DFT results

Compound	Space group	System	Functional	Result	observed
orthorhombic intermetallic Mn2FePt2Ni7	Cmmm, #65	neutral vacancy on the Ni sublattice (V_Ni) (next to 2 Fe, 2 Mn and 8 Ni), supercell size: 24 atoms	HSE06 hybrid DFT	D(E) averaged from about 0.4 eV below to about 0.4 eV above EF 0.276 states/eV per atom; electron spin polarization in an energy window around EF -19.44 %; net spin magnetization integrated over the cell 35.01 μB; maximum site-projected spin moment 4.112 μB	-
monoclinic titanium tin selenide TiSnSe4	C2/m, #12	-	HSE12	D(E) averaged from about 0.4 eV below to about 0.4 eV above EF 0.195 states/eV per atom	-
Ag5In	R32	Cd substituting for In, 1 in 4	r²SCAN+D4+SOC	D(E) averaged from about 0.4 eV below to about 0.4 eV above EF 0.248 states/eV per atom	-
YCr2O6	P-31m	Ni substituting for Cr, 1 in 6	GGA-PBEsol	D(E) averaged from about 0.4 eV below to about 0.4 eV above EF 0.450 states/eV per atom; electron spin polarization in an energy window around EF 92.28 %; net spin magnetization integrated over the cell 7 μB; maximum site-projected spin moment 1.346 μB	-
platinum tantalum selenide PtTa2Se6	-	W-for-Ta substitution (W_Ta) in a sheet, site fraction 1/6	HSE06 hybrid DFT	D(E) averaged from about 0.4 eV below to about 0.4 eV above EF 0.139 states/eV per atom	-
monoclinic VZr2S4Te2	Cm, #8	neutral interstitial H (H_i), supercell size: 27 atoms	HSE06+D3(BJ)	D(E) averaged from about 0.4 eV below to about 0.4 eV above EF 0.117 states/eV per atom; electron spin polarization in an energy window around EF 8.05 %; net spin magnetization integrated over the cell 5.423 μB; maximum site-projected spin moment 1.862 μB	-
triclinic cobalt aluminum silicide Co3AlSi5	P-1, #2	neutral Si-on-Co antisite (Si_Co) (next to 1 Al and 7 Si), supercell size: 36 atoms	vdW-DF3-opt1	D(E) averaged from about 0.4 eV below to about 0.4 eV above EF 0.353 states/eV per atom	-
tetragonal lanthanum zinc aluminum silicide La2Zn4Al3Si	P-4m2, #115	neutral Si-on-Zn antisite (Si_Zn) (site 2 of 3), supercell size: 40 atoms	GGA-PBEsol	D(E) averaged from about 0.4 eV below to about 0.4 eV above EF 0.282 states/eV per atom	-
rhombohedral intermetallic Fe3Co5	R-3m, #166	neutral interstitial B (B_i), supercell size: 32 atoms	r²SCAN+rVV10	D(E) averaged from about 0.4 eV below to about 0.4 eV above EF 0.611 states/eV per atom; electron spin polarization in an energy window around EF -55.52 %; net spin magnetization integrated over the cell 70.11 μB; maximum site-projected spin moment 3.051 μB	-
tetragonal intermetallic Ag7Cu	P4/mmm, #123	neutral vacancy on the Ag sublattice (V_Ag) (site 2 of 4), supercell size: 32 atoms	r2SCAN meta-GGA	D(E) averaged from about 0.4 eV below to about 0.4 eV above EF 0.269 states/eV per atom	-
hexagonal lanthanum niobium silicide LaNbSi3	P63/mmc, #194	Sr-for-La substitution (Sr_La), site fraction 1/6	HSE06 hybrid DFT	D(E) averaged from about 0.4 eV below to about 0.4 eV above EF 0.330 states/eV per atom	-
LaCo4Al	P-6m2	Zn substituting for Al, 1 in 6	r²SCAN+rVV10	D(E) averaged from about 0.4 eV below to about 0.4 eV above EF 0.904 states/eV per atom; electron spin polarization in an energy window around EF -53.88 %; net spin magnetization integrated over the cell 30.94 μB; maximum site-projected spin moment 1.808 μB	-
orthorhombic iron nickel boride Fe7NiB4	Amm2, #38	neutral vacancy on the Fe sublattice (V_Fe) (site 1 of 5), supercell size: 36 atoms	r2SCAN meta-GGA	D(E) averaged from about 0.4 eV below to about 0.4 eV above EF 0.439 states/eV per atom; electron spin polarization in an energy window around EF -40.21 %; net spin magnetization integrated over the cell 47.5 μB; maximum site-projected spin moment 2.709 μB	-
AlB3P2As2	P3m1	neutral As vacancy (4-fold site), 32-atom cell	GFN1-xTB (tight binding)	D(E) averaged from about 0.4 eV below to about 0.4 eV above EF 0.192 states/eV per atom	-
tetragonal intermetallic YRhPt2	P4/mmm, #123	neutral Y-on-Pt antisite (Y_Pt), supercell size: 32 atoms	r²SCAN-L	D(E) averaged from about 0.4 eV below to about 0.4 eV above EF 0.740 states/eV per atom	-
LaRh2P2	P3221	neutral P interstitial, 30-atom cell	SCAN+rVV10	D(E) averaged from about 0.4 eV below to about 0.4 eV above EF 0.438 states/eV per atom	-
monoclinic intermetallic CaPdAu	C2/m, #12	-	GGA-PBEsol	D(E) averaged from about 0.4 eV below to about 0.4 eV above EF 0.359 states/eV per atom	-
orthorhombic intermetallic ZrCoCu2	Fmmm, #69	-	r2SCAN meta-GGA	D(E) averaged from about 0.4 eV below to about 0.4 eV above EF 0.344 states/eV per atom; GH 49.17 GPa; aggregate Young's modulus Y (VRH) 134.1 GPa; polycrystalline Poisson's ratio ν (Hill average) 0.363; aggregate compressional wave velocity VP 5.172 km s⁻¹; transverse sound velocity vt of the polycrystalline aggregate 2.396 km s⁻¹	-
trigonal zirconium titanium nitride ZrTi2N3	P-3m1, #164	neutral vacancy on the N sublattice (V_N) (site 2 of 4), supercell size: 48 atoms	SOGGA11	D(E) averaged from about 0.4 eV below to about 0.4 eV above EF 0.397 states/eV per atom	-
tetragonal manganese distannide	I4/mcm, #140	-	HSE06 hybrid DFT	D(E) averaged from about 0.4 eV below to about 0.4 eV above EF 0.446 states/eV per atom; electron spin polarization in an energy window around EF -21.69 %; maximum site-projected spin moment 4.263 μB	ordered moment 2.33 μB (for Mn, neutron diffraction)
HfSb2	I4/mcm	Zr substituting for Hf, 1 in 8	GGA-PBEsol	D(E) averaged from about 0.4 eV below to about 0.4 eV above EF 0.311 states/eV per atom	-
TaPt2SSe5	P3m1	Sb substituting for S, 1 in 4	rVV10	D(E) averaged from about 0.4 eV below to about 0.4 eV above EF 0.350 states/eV per atom	-
TiS2	-	Ta substituting for Ti in a sheet, 6.25% Ta	GFN1-xTB (tight binding)	D(E) averaged from about 0.4 eV below to about 0.4 eV above EF 1.577 states/eV per atom	-
V3AlN	Cmcm	-	HISS	D(E) averaged from about 0.4 eV below to about 0.4 eV above EF 0.421 states/eV per atom	-